DFT results

r2SCAN+U predicts that Mn2Si(P2O7)2 [C2/c] has a bulk modulus of 60 GPa.
r2SCAN gives the (11-1) surface of TiMo3C4 [Pm] a surface energy of 2.36 J/m2.
r2SCAN predicts that orthorhombic W₁₆Mo₁₅Ga intermetallic [Immm] has a bulk modulus of 291 GPa.
PBEsol predicts that CrB-type scandium monosilicide has a shear modulus of 74 GPa and a Young's modulus of 182 GPa.
r2SCAN predicts that the (213̄1) surface plane of rhombohedral yttrium aluminum oxide (Y₃AlO₆) [R3̄] has a surface energy of 1.29 J/m2.
r2SCAN predicts that orthorhombic Y₃Co₇Au₂ intermetallic [Pmma] (elements: metals) has an energy of the cheapest swap of two unlike atoms of 0.93 eV.
r2SCAN+rVV10 gives orthorhombic CdBaSiTe₄ [I222] a volume of 35.5 Å³/atom.
r2SCAN predicts that orthorhombic vanadium chromium boride (VCrB₈) [Pmmm] has a volume of 7.6 Å³/atom.
HSE06 gives MgCdSi2As4 [I-4] a calculated band gap of 1.87 eV.
r2SCAN+rVV10 predicts that orthorhombic HgAg₂SiO₄ [Fmm2] has a density of 7.48 g/cm³, an energy above competing phases of 81 meV/atom and a cohesive energy of 4.16 eV/atom.
r2SCAN gives tetragonal MnPt₄ intermetallic [I4/m] a largest atomic moment of 4.07 μB, a magnetisation of 0.00 T, a size of the spin polarisation at Fermi level of 0.00 % and a lead of parallel spins over the best other order of -74 meV per magnetic atom.
r2SCAN gives orthorhombic lead zirconium oxide (Pb₂ZrO₆) [Pbcn] a volume of 13.3 Å³/atom.
r2SCAN predicts that orthorhombic sodium monophosphide (NaP) [P2₁2₁2₁] has a volume of 21.1 Å³/atom. When NaP (P212121) is measured, the volume is 21.60 Å³/atom (diffraction).
r2SCAN predicts that orthorhombic NbFeSn intermetallic [Pnma] has a density of 8.67 g/cm³, an energy above competing phases of 114 meV/atom, a cohesive energy of 4.78 eV/atom and a states at Fermi level of 0.46 per eV per atom.
r2SCAN predicts that orthorhombic indium aluminum chloride (InAlCl₄) [P2₁2₁2₁] has a bulk modulus of 7 GPa.
RPBE predicts that the (0001) surface plane of rhombohedral strontium iridium silicide (Sr₂IrSi) [R3m] has an adsorption energy of whole N2 in RPBE of -0.12 eV.
r2SCAN predicts that the (1 1̄ 0) surface plane of triclinic Mn₂Co₁₁Pt₇ intermetallic [P1̄] has a surface energy of 2.02 J/m2.
r2SCAN predicts that tetragonal Ni₃Pt₂ intermetallic [P4mm] has a volume of 12.7 Å³/atom.
r2SCAN+rVV10 predicts that orthorhombic magnesium cadmium telluride (Mg₂CdTe₃) [Pnnm] has a volume of 34.1 Å³/atom.
LDA gives orthorhombic ZrIrHg intermetallic [Cmcm] a shear modulus of 61 GPa and a Young's modulus of 166 GPa.
HSE06 gives tetragonal Hg₂SiSe₄ [I4̄] a calculated least direct gap of 1.72 eV and a calculated band gap with spin-orbit coupling of 1.55 eV.
r2SCAN gives ReB3 [P-6m2] an energy of formation of -0.32 eV/atom.
G0W0 from r2SCAN predicts that CuF2 [Pnnm] (start: r²SCAN) has a band gap by G0W0 from r2SCAN of 2.76 eV, a least direct gap within one spin by G0W0 from r2SCAN of 3.00 eV, a splitting of the conduction edge between the spins by G0W0 from r2SCAN of 2.33 eV and a splitting of the valence edge between the spins by G0W0 from r2SCAN of 0.89 eV.
r2SCAN gives hexagonal Zr₃Fe₅Al intermetallic [P6₃/mmc] a density of 7.05 g/cm³, an energy above competing phases of 5 meV/atom, a cohesive energy of 5.16 eV/atom and a states at Fermi level of 0.71 per eV per atom.
r2SCANh predicts that triclinic WNb₇IrTi₇La₈O₄₈ [P1] has a calculated band gap with spin-orbit coupling of 1.74 eV and an energy above competing phases of 11 meV/atom.
r2SCAN predicts that cubic Mn₇Ni₅Al₄ intermetallic [P4̄3m] has an energy of formation of -0.35 eV/atom.
r2SCAN gives KScS2 [R-3m] a bulk modulus of 54 GPa.
HSE06 gives inverse perovskite Ba₃SiO a calculated least direct gap of 0.67 eV.
r2SCAN gives the (1 1 1) surface plane of tetragonal Hf₄MnOs₂Ir intermetallic [P4/mmm] (no spin) a work function of 3.86 eV.
r2SCAN predicts that rhombohedral potassium terbium sulfide (KTbS₂) [R3̄m] has a volume of 26.1 Å³/atom. Experiment gives it a volume of 25.94 Å³/atom (295 K, diffraction).
r2SCAN+rVV10 gives the (011̄2) surface plane of trigonal calcium cadmium sulfide (Ca₂CdS₃) [P3̄m1] a surface energy of 0.59 J/m2.
r2SCANh predicts that Zn8Ge6IrNbO24 [P-1] (no spin) has a calculated band gap of 1.86 eV.